DFT-r2SCAN predicts that Ca₃V₂O₈ (C2/m, no. 12) (-0.75% uniaxial strain along [010]) has a computed electronic band gap of 3.84 eV. As measured, unstrained Ca3V2O8 (R3c) has an optical gap of 3.5 eV (fundamental absorption boundary, optical absorption).
DFT (LDA) gives Mn2Al3Ga3 (C222) a total magnetic moment per atom of 0.41 μB/atom.
DFT-PBEsol gives RbKNaAs (P6₃mc, no. 186) (on the lattice of RbKNaSb) a Voigt–Reuss–Hill shear modulus of 4.96 GPa, a Hill-averaged Young's modulus of 12.30 GPa, a C11 of 16.26 GPa, a C12 of 6.61 GPa, a C13 of 5.34 GPa and a C33 of 8.29 GPa.
PET-OMAD-S (machine-learned potential) predicts that In₃AlAs₂Sb₂ (P3m1, no. 156) has a cell volume per atom of 29.9 Å3/atom.
AM05 predicts that VAu₄ (C2/m, no. 12) (+3.6% shear strain between [010] and [100]) has a density of states within about 0.4 eV of the Fermi energy of 0.795 states/eV per atom and a maximum local spin moment of 2.015 μB. As measured, unstrained VAu4 (I4/m) has an ordered moment of 1 μB (for V, pulsed-field magnetization).
DFT (LDA) gives Al₂TeO₆ (P-31m, no. 162) (+3% biaxial strain in the (11-20) plane) a computed smallest direct gap of 1.531 eV.
mBEEF predicts that SrGe2I6 (C2/m) (-1% biaxial strain in the (001) plane) (remark: doubtful) has a directional harmonic mean hole mass ⟨1/m_h*⟩⁻¹ of 1.152 m₀.
SOGGA11 gives Nb11Mo (Immm) (on the lattice of V11Mo) a density of states within about 0.4 eV of the Fermi energy of 0.962 states/eV per atom.